First-principles data

* In2YKSb2 (Pmm2, orthorhombic), pressurized to 3 GPa: DFT (LDA) volume 26 Å³/atom
* PdNiSi2 (Pmn21), +2% uniaxial strain along [001]: DFT-PBEsol calculated band gap 0.0 eV
* Ge4Te3S, ultrathin sheet, ε_biax = +2.4% in plane: DFT-PBE ionization potential 4.6 eV
* SnSi7C8 (Cm, monoclinic): PET-OMat-S+D3(BJ) (machine-learned potential) bulk modulus 202 GPa
* MnSe2O6 (P21/c, monoclinic): DFT-PBE lattice constant a 5.133 Å, lattice constant b 6.910 Å, lattice constant c 8.959 Å, density 3.910 g/cm³, mean distance to the nearest neighbour 1.764 Å, β of the conventional cell 124.3 ° [expt.: a = 5.061, b = 6.66 Å (single crystal, single-crystal X-ray diffraction, on the paper's own axes)]
* AlSc8BN10 (R-3m, rhombohedral): PET-OMAD-S (machine-learned potential) volume 10 Å³/atom
* Na2FBr (Pmmn, orthorhombic), (100) biaxial strain, ε = -1.6%: GLLB-SC calculated band gap 7.1 eV
* pyrargyrite Ag3SbS3, (0001) biaxial strain, ε = -1.2%: DFT (LDA) strain normal to the (0001) plane 2.099 %
* Ba2SrTi3O9 (P4/mmm), +0.5% uniaxial strain along [001]: rigid-ion Morse (force field) energy relative to the unstrained cell 0.133 meV/atom, uniaxial stress, positive in tension 0.690 GPa
* Ca2Cs2Cl3Br3 (Pmm2, orthorhombic): HSE06@PBE calculated smallest direct gap 5.839 eV
* Ni4As3Bi (Pmm2, orthorhombic): DFT (r2SCAN) (remark: doubtful: it includes the strain energy of another functional's geometry) formation energy -0.2 eV/atom
* Nb4SSe7 (P3m1), -3% biaxial strain in the (0001) plane: PBE+D3(BJ) energy relative to the unstrained cell 24.62 meV/atom, mean in-plane stress, positive in tension -6.496 GPa
* HfSi2O6 (C222): DFT-PBEsol calculated band gap 5.0 eV
* Mg3P2 (P-3m1, trigonal): PBE+D3 hole mass (harmonic mean over directions) 0.304 m_e
* CdZnSn2O6 (R3), -1% uniaxial strain along [11-20]: DFT-PBEsol volume 12 Å³/atom
* Pt3CoGeSi3 (Pm, monoclinic), +2% equibiaxial strain in (010), other strain components zero: r²SCAN+rVV10 calculated band gap 0.0 eV
* Bi2InGaO6 (P-6m2), at 6 GPa: DFT-PBE electron effective mass 0.39 m_e
* BeMgSe2 (R-3m, rhombohedral): vdW-DF-cx (remark: doubtful: the cell isn't fully relaxed) bulk modulus 120 GPa
* BiZnCaF (P4/nmm, tetragonal): optB88-vdW hole mass (harmonic mean over directions) 0.324 m_e
* TaTiN2O (Fmmm, orthorhombic): SCAN magnetic moment 0.2 μB/atom
* NbBr4 (C2/m, monoclinic): DFT (LDA) (remark: doubtful: it includes the strain energy of another functional's geometry) formation energy -1.3 eV/atom
* ZrSi4C5 (P3m1): DFT-PBEsol density 3.835 g/cm³, mean distance to the nearest neighbour 1.919 Å, lattice constant a 3.154 Å, lattice constant c 13.25 Å, mean distance from the Zr site to its 4 nearest neighbours 2.123 Å
* CuO2 (Cmcm): PBE+D3(BJ) volume 10 Å³/atom [expt.: CuO2 (Fmmm): volume = 18.93 Å³/atom (diffraction)]
* TiHfO4 (P-4m2, tetragonal): DFT-PBE calculated band gap 2.5 eV [expt.: TiHfO4 (orthorhombic, Pbcn): optical gap = 3.42 eV (film, annealed, indirect allowed transition, XPS Hf:Ti 0.38:0.62, optical absorption)]
* AuPSn2O6 (Pmm2, orthorhombic): DFT-PBEsol volume 13 Å³/atom
* Cr2Rb2O7 (C2/c, monoclinic), under uniaxial strain of -3% in the [010] direction: DFT (LDA) lattice constant a 12.95 Å, lattice constant b 7.098 Å, lattice constant c 7.508 Å, density 3.728 g/cm³, mean distance to the nearest neighbour 1.832 Å, shortest distance from Rb to its first shell of neighbours 2.756 Å [expt.: Cr2Rb2O7 (C2/c): a = 13.33, b = 7.55, c = 7.73 Å (X-ray diffraction, on the paper's own axes); unstrained Cr2Rb2O7 (phase not stated): density = 3.1 g/cm³]
* CaPbHfTiO6 (Pm), at 6 GPa: DFT (LDA) calculated band gap 2.3 eV
* PbSn2SiGe4 (Pm, monoclinic): DFT (LDA) volume 27 Å³/atom
* beta-FePO4: revTPSS (remark: not the ground state; doubtful: it includes the strain energy of another functional's geometry) energy relative to the P3121 structure 6.99 meV/atom
* Au3Ge (Fm-3m), at 15 GPa: DFT-PBEsol calculated band gap 0.0 eV
* zinc-blende AlAs, (001) biaxial strain, ε = -0.5%: DFT-PBEsol (remark: without LO-TO splitting) highest zone-center phonon 355 cm-1 [expt.: unstrained AlAs (zinc blende, F-43m): highest zone-centre phonon = 363 cm⁻¹ (Raman)]
* YInN2 (P-3m1), at 2 GPa: DFT-PBEsol lattice constant a 3.368 Å, lattice constant c 16.22 Å, density 7.243 g/cm³, mean distance to the nearest neighbour 2.363 Å, shortest distance from In to its first shell of neighbours 2.349 Å, longest distance from In to its first shell of neighbours 2.351 Å